Computed values

At the HSE06+D3(BJ) level, Sn2S3Se in P-1 (under biaxial strain of -1.2% in the (001) plane) shows a theoretical direct band gap of 1.598 eV.

At the HSE06+D3 level, C34H54Te2 in P-1 shows a theoretical direct band gap of 2.981 eV and a reciprocal of the direction-averaged inverse hole effective mass of 1.739 mₑ.

At the HSE06 level, CoZnNaH6 in P312 shows a theoretical direct band gap of 3.516 eV.

According to GW (G0W0@r²SCAN), Cd4Mg2Se2S3Te in Cm has a theoretical direct band gap of 2.214 eV.

At the evGW0@r²SCAN level, MoW3O12 in I4mm (uniaxially strained by +1.2% along [100]) shows a theoretical direct band gap of 1.159 eV and a median energy of optical transitions of 5.330 eV.

According to LAK, InAlK2Sb2 in Cm has a theoretical direct band gap of 0.899 eV.

At the MS2 level, TaYMgCaO6 in F-43m shows a theoretical direct band gap of 3.565 eV.

According to HSE06, Zn2BeMgS4 in I-42m has a theoretical direct band gap of 4.197 eV and a median energy of optical transitions of 7.875 eV.

According to GW (G0W0@r²SCAN), γ-InSe in R3m (+2.4% biaxial strain in the (10-10) plane, other dimensions held) has a theoretical direct band gap of 1.384 eV. In the lab, unstrained InSe (rhombohedral, R3m) shows a smallest direct gap of 1.35 eV.

According to HSE06, B6PAs3Sb2 in P3m1 has a theoretical direct band gap of 1.850 eV.

According to HSE06, Ge2BiNbO6 in R3 (on the lattice of Sn2BiNbO6) has a theoretical direct band gap of 3.290 eV and a reciprocal of the direction-averaged inverse hole effective mass of 0.748 mₑ.

At the HSE06 level, RhSbS in Pmn21 (uniaxially strained by +1.5% along [100]) shows a theoretical direct band gap of 1.599 eV.

At the vdW-DF-cx level, changchengite (BiIrS) (uniaxially strained by -1.2% along [001]) shows a theoretical direct band gap of 1.181 eV.

According to HSE06, Ba2PbWO6 in C2/m has a theoretical direct band gap of 3.030 eV.

At the LDA+U level, Ca2ZnO3 in P-3m1 (on the lattice of Ca2CdO3) shows a theoretical direct band gap of 2.605 eV.

At the HSE06 level, zinc antimonate in P-31m shows a theoretical direct band gap of 3.334 eV. As measured, ZnSb2O6 (tri-rutile, P42/mnm) has a band gap of 3.38 eV (single crystal, optical absorption).

At the B1WC level, SnSbSe in Pnna (at the lattice parameters of SnAsSe) shows a theoretical direct band gap of 1.810 eV.

At the GW (G0W0@r²SCAN) level, C7F5N in Pc shows a theoretical direct band gap of 6.892 eV.

At the r²SCAN level, Sn2TeO5 in P-421c shows a theoretical direct band gap of 1.207 eV.

At the evGW0@PBEsol level, ruthenium(VIII) oxide in C2/c (under biaxial strain of +2% in the (001) plane) shows a theoretical direct band gap of 5.382 eV.

According to HSE06, GaB2P2Sb in P3m1 has a theoretical direct band gap of 1.195 eV.

According to GLLB-SC, ZnHgMg2S4 in Cm ((010) in-plane biaxial strain of +3%, no out-of-plane cell relaxation) has a theoretical direct band gap of 2.350 eV.

At the TASK level, ZnHgBe2TeSe3 in Cm (under biaxial strain of +1.6% in the (001) plane) shows a theoretical direct band gap of 1.508 eV.

According to r²SCAN, Mg3S2Te in Immm has a theoretical direct band gap of 1.484 eV.

At the r²SCAN0 level, P3Cl14Br in I4/m shows a theoretical direct band gap of 3.809 eV.

At the TASK level, ZnCd2SSe2 in Cmc21 (uniaxially strained by -2.4% along [100]) shows a theoretical direct band gap of 2.368 eV.

At the HSE06 level, y-yttrium pyrosilicate (under biaxial strain of -0.5% in the (010) plane) shows a theoretical direct band gap of 7.218 eV.

At the optB88-vdW level, RbNCO in R3m shows a theoretical direct band gap of 4.460 eV.

According to AM05, antifluorite dimagnesium carbide has a theoretical direct band gap of 1.528 eV.

According to r²SCAN+D3(BJ), HfSe3 in P21/m (-1% uniaxial strain along [100]) has a theoretical direct band gap of 0.803 eV.

At the evGW0@r²SCAN level, Ti2ZrBa3O9 in Amm2 (under biaxial strain of +1% in the (001) plane) shows a theoretical direct band gap of 3.973 eV.

According to HSE06, Sc4YN5 in I4/m has a theoretical direct band gap of 1.693 eV.